Calculated properties

With DD-r2SCANH, we obtain for LaBiO2Se in P2_1/m, monoclinic (-1.5% uniaxial strain along [001]) a theoretical band gap of 3.52 eV.
Calculations on MgAg2GeSe4 in I-4, tetragonal (+1.6% uniaxial strain along [100]) with DFT-r2SCAN yield a theoretical band gap of 0.99 eV.
With HSE06+D3(BJ), we obtain for Ge4AsP3Se4 in P1, triclinic a theoretical band gap of 1.02 eV.
Calculations on CsKAsH in P3m1 with rSCAN yield a theoretical band gap of 1.04 eV.
Calculations on RbLiSe in P-6m2, hexagonal with DFT-HSE06 yield a theoretical band gap of 3.06 eV.
Calculations on ScGe2SbSe5 in Cm, monoclinic with DFT-HSE06 (remark: doubtful) yield a theoretical band gap of 0.95 eV.
With MN12-SX, we obtain for ZrAuIn in F-43m, cubic a theoretical band gap of 0.91 eV.
Calculations on ScAlPAs in R3m, rhombohedral (-0.5% biaxial strain in the (11-20) plane) with DFT (LDA) yield a theoretical band gap of 0.86 eV.
With DFT-HSE06, we obtain for Sr2SiS4 in Ama2, orthorhombic a theoretical band gap of 4.43 eV. When Sr2SiS4 (monoclinic P21/m) is measured, the band gap is 4.35 eV (powder, diffuse reflectance).
Calculations on SrNiF6 in R-3m, rhombohedral (-1.5% biaxial strain in the (11-20) plane) with DFT-HSE06 yield a theoretical band gap of 3.75 eV.
With DFT-r2SCAN, we obtain for TlAsF6 in R-3m (on the lattice of TlSbF6) a theoretical band gap of 5.71 eV.
With DFT-PBEsol, we obtain for ZnCl2 in I-42d a theoretical band gap of 4.04 eV.
Calculations on V2Al in Fmmm with N12 yield a theoretical band gap of 0.00 eV.
Calculations on 2H-WSe2 in P6_3/mmc, hexagonal with HSE06+D3(BJ) yield a theoretical band gap of 1.49 eV. Experiment gives WSe2 (P63/mmc) a band gap of 1.2 eV (layer-type).
With r2SCAN+SOC, we obtain for CsScCdI6 in P312 a theoretical band gap of 2.20 eV.
Calculations on TlGaCl6 in R-3, rhombohedral with DFT-HSE06 yield a theoretical band gap of 2.24 eV.
Calculations on Ga3AlP2Sb2 in R3m (on the lattice of Ga3AlAs2Sb2) with HSE12s+SOC yield a theoretical band gap of 0.00 eV.
With DFT-HSE06, we obtain for LaAu2Zn2 in I4/mmm, tetragonal (+1.5% uniaxial strain along [001]) a theoretical band gap of 0.00 eV.
Calculations on L12 HfPt3 (-2.25% biaxial strain in the (001) plane, other dimensions held) with DFT-HSE06 yield a theoretical band gap of 0.00 eV.
Calculations on Al7PAs6 in R3m, rhombohedral (on the lattice of Ga7PAs6) with HISS yield a theoretical band gap of 2.35 eV.
Calculations on Sb2SSe2 in C2/m, monoclinic with TPSSh yield a theoretical band gap of 0.32 eV. As measured, Sb2SSe2 (alloy, Pnma) has a band gap of 1.25 eV (nanostructure, optical absorption).
Calculations on GeSi5C6 in P31m, trigonal with HISS yield a theoretical band gap of 3.70 eV.
Calculations on AlSiCN in P3m1, trigonal (at 4 GPa) with WC yield a theoretical band gap of 3.28 eV.
With DFT-HSE06, we obtain for TiAl in P2_1/m, monoclinic a theoretical band gap of 0.00 eV. Experiment gives TiAl (P4/mmm) a band gap of 0 eV (metallic, no gap).
Calculations on SrLaGa4 in I-4m2, tetragonal (on the lattice of SrLaSi4) with DFT-HSE06 yield a theoretical band gap of 0.00 eV.
With DFT-HSE06, we obtain for Cu2HfSe3 in C2/m, monoclinic a theoretical band gap of 1.29 eV.
With PBEsol+U, we obtain for Cs2MoOBr5 in I4mm, tetragonal a theoretical band gap of 2.25 eV.
Calculations on BeCd2Te3 in Cc with AK13 yield a theoretical band gap of 2.58 eV.
With HSEsol, we obtain for AgTeO3 in P2_1/m, monoclinic a theoretical band gap of 2.80 eV.
Calculations on Sc2PN in R-3m, rhombohedral with DFT (LDA) yield a theoretical band gap of 0.00 eV.
Calculations on TaNb3Ni2 in Amm2 (-1.6% biaxial strain in the (100) plane) with HISS yield a theoretical band gap of 0.00 eV.
With HISS, we obtain for ordered Mg0.2Cd0.4Zn0.4O in R3m, rhombohedral (-2% biaxial strain in the (10-10) plane) a theoretical band gap of 2.61 eV.